tetragonal Fe2As(100) surface, d_slab = 5.5 Å
functional: DFT-r2SCAN
DOS within ~0.2 eV of E_F: 0.534 states/eV per atom
degree of spin polarisation around E_F: -27.30 %
highest spin moment of any atom: 2.865 Bohr magnetons

Sb2 Sn2 Te5(010) surface [Cm], d_slab = 9.3 Å
functional: PET-MAD-S 1.6 (machine-learned potential)
specific surface energy: 0.22 J/m2

In2S3 [R-3c]
functional: PW91
remark: doubtful: it includes the strain energy of another functional's geometry
formation energy per atom: -0.54 eV atom⁻¹
lab value: In2S3 (I41/amd): formation enthalpy = -355.8 kJ/mol, or -0.7375 eV/atom (298 K)

Ga1 Mg1 O4 Sc1(11-20) surface [R3m], d_slab = 6.6 Å
functional: DFT-PBEsol
ionisation energy: 5.92 eV

Cu [Fm-3m]
functional: DFT (LDA)
volume per atom: 10.8 Å3/atom
lab value: volume = 11.81 Å³/atom (diffraction)

ordered Sc0.625Al0.25In0.125N [Cmm2]
functional: DFT-r2SCAN
remark: doubtful: it includes the strain energy of another functional's geometry
formation energy per atom: -1.63 eV atom⁻¹

C1 N2 Nb2 Ta1(010) surface [Immm], d_slab = 8.8 Å
functional: DFT (LDA)
workfunction: 3.69 eV

Al2PSb [P-4m2], Ge substituting for Sb, 1 in 8
functional: SevenNet-l3i5 (machine-learned potential)
substitutional energy: 0.16 eV

vulcanite CuTe, bismuth replacing tellurium, dopant: Bi, 12.5%
functional: PBE+D3
DOS within ~0.4 eV of E_F: 0.400 states/eV per atom

ordered WS0.25Se1.75 [P3m1], neutral missing tungsten atom (site 3 of 4), 36-site supercell
functional: PBE+D3(BJ)
remark: doubtful
net magnetic moment of the simulation cell (spin only): 0.237 Bohr magnetons
highest spin moment of any atom: 0.046 Bohr magnetons

rock-salt LiCl [Fm-3m], Zn substituting for Li, 1 in 27
functional: DFT-r2SCAN
substitutional energy: 4.11 eV

wurtzite AlN(11-20) surface [P63mc], d_slab = 4.7 Å
functional: DFT-PBEsol
electron affinity: 3.39 eV
lab value: AlN (wurtzite, P63mc): electron affinity = 1.9 eV (298 K)

Mg1 O6 Zn5 [Cm]
functional: DFT-PBE
a-axis length: 17.06 Å
length of lattice vector b: 3.294 Å
unit cell dimension c: 5.281 Å

Ag1 F2 [P21/c], ultrathin sheet, 2 monolayers
functional: PBE+D3(BJ)
electron affinity: 7.03 eV

ordered Mg0.4Zn0.6Te [Cm], bismuth replacing zinc (site 3 of 3), 1-in-9 replacement
functional: DFT-r2SCAN
remark: doubtful
net magnetic moment of the simulation cell (spin only): 0.332 Bohr magnetons
highest spin moment of any atom: 0.079 Bohr magnetons

Nb1 Se4 W1 [C2/m], ultrathin sheet, 2 monolayers
functional: rev-vdW-DF2
workfunction: 5.62 eV